Calculated properties

Formula, Space group, Case, Theory, Result, lab value
ScHSe, "P6_3/mmc, #194", -, GGA-PBE, density 4.89 g/cm³; energy above competing phases 55 meV/atom; cohesive energy 4.20 eV/atom, -
CsHgCoF6, "I-4m2, #119", transition: Néel, "PBE force theorem, mean field", mean-field Néel temperature by the force theorem 181 K, -
Ni2Au7Ga3, P4/mmm, -, r2SCAN meta-GGA, magnetic moment 0.00 μB per atom, -
hexagonal Gd2O3, -, -, "a learned potential, harmonic, on a structure that the potential relaxed and DFT didn't", "lowest optical phonon at Γ (negative if imaginary) by a learned potential 107 cm⁻¹; highest phonon at Γ without the LO shift by a learned potential 482 cm⁻¹; lowest phonon among the waves that double the cell (negative if imaginary) by a learned potential 66 cm⁻¹; most imaginary phonon (negative, or 0 if there is none) by a learned potential 0 cm⁻¹; top of the phonon spectrum by a learned potential 580 cm⁻¹; mean phonon frequency by a learned potential 288 cm⁻¹", "Gd2O3 (Ia-3): highest zone-centre phonon 569 cm⁻¹ (powder, Raman)"